Calculated properties

Compound & Symmetry & System & Functional & Remark & Result & measured \\
\hline
D022 Al3Nb & - & +3.6% uniaxial deformation along [001] & PW91 & - & density of states within about 0.2 eV of the Fermi level 0.149 states/eV per atom; energy relative to the unstrained cell 15.62 meV/atom; uniaxial stress, positive in tension 8.442 GPa & - \\
Sn8AuNi & C222, orthorhombic & -2% isotropic strain within the (001) plane & DFT (PBE) & - & mean in-plane stress, positive in tension -2.481 GPa & - \\
Al2B4N5Sb & Cm, monoclinic & - & DFT-LDA & doubtful: the cells may differ in a second way, such as a distortion that only some of them made, so their differences needn't come from the stated change & formation energy -0.71 eV/atom & - \\
In2AuP3 & P3m1 & - & DFT-LDA & - & density of states within about 0.2 eV of the Fermi level 0.497 states/eV per atom & - \\
InP & P-6m2, hexagonal & - & GFN1-xTB (tight binding) & - & volume 20.8 Å³/atom & InP (F-43m): volume 25.27 Å³/atom (diffraction) \\
Ga13Nb5 & Cmmm, orthorhombic & - & DFT (PBE) & - & lattice constant a 3.800 Å; lattice constant b 40.61 Å; lattice constant c 3.798 Å; density 7.767 g/cm³; mean distance to the nearest neighbour 2.685 Å; longest distance from Ga to its first shell of neighbours 3.188 Å & a = 3.778, b = 40.335, c = 3.778 Å (diffraction, on the paper's own axes) \\
ZrPbO3 & Pnma, orthorhombic & - & HSE06@PBE & - & calculated smallest direct gap 3.841 eV & - \\
AlVSe3 & R32, rhombohedral & - & DFT (PBE) & - & calculated band gap 0.00 eV & - \\